DFT results

rhombohedral sodium hexafluoroarsenate (#148) / GGA-PBEsol / lattice parameter c: 14.20 Å / ρ_calc: 3.085 g/cm³ / average nearest-neighbor distance: 1.829 Å [experimental value: a = 5.336, c = 13.979 Å (powder XRD)]
LiFe6P4 (P-6m2) / GGA-PBE / N(E) within ~0.4 eV of E_F: 0.897 states/eV per atom / spin polarization near the Fermi level: -41.58 % / largest local magnetic moment (spin contribution): 1.494 μ_B
In2Ga3AlN6 (#156) / GGA-PBEsol / lowest optical-branch frequency at the BZ center (negative for an imaginary mode): 56.66 1/cm
Cr2ZrO5 (#63) / r²SCAN / net magnetic moment μ: 0.75 μB per atom
GeSiCSn (#25) / GGA-PBE / cell length a: 3.271 Å / unit-cell edge length b: 4.006 Å / lattice parameter c: 5.636 Å / ρ_calc: 5.203 g/cm³ / average nearest-neighbor distance: 2.135 Å
8H-zinc sulfide, at 2 GPa / HSE06@PBE / computed direct band gap: 3.551 eV [experimental value: ZnS (8H, P63mc) at ambient pressure: band gap 3.83 eV]
PbZrO3 (lead zirconate) (#38), (001) biaxial strain, ε = -0.8% / GGA-PBEsol / effective mass of electrons: 0.34 m₀
Pb2V2O7 (lead pyrovanadate) (#227) / r²SCAN / computed band gap: 0.16 eV
W4PI (#99) / optB88-vdW (remark: doubtful) / N(E) within ~0.2 eV of E_F: 0.631 states/eV per atom
Tl2Ge2Cl3Br3 (#115) / HSE06@PBE / computed band gap: 0.69 eV
Sc2TaNbO8 (#71) / GGA-PBEsol / E_f: -3.19 eV per atom
Re3B (Cmcm), at 10 GPa / r²SCAN / N(E) within ~0.2 eV of E_F: 0.520 states/eV per atom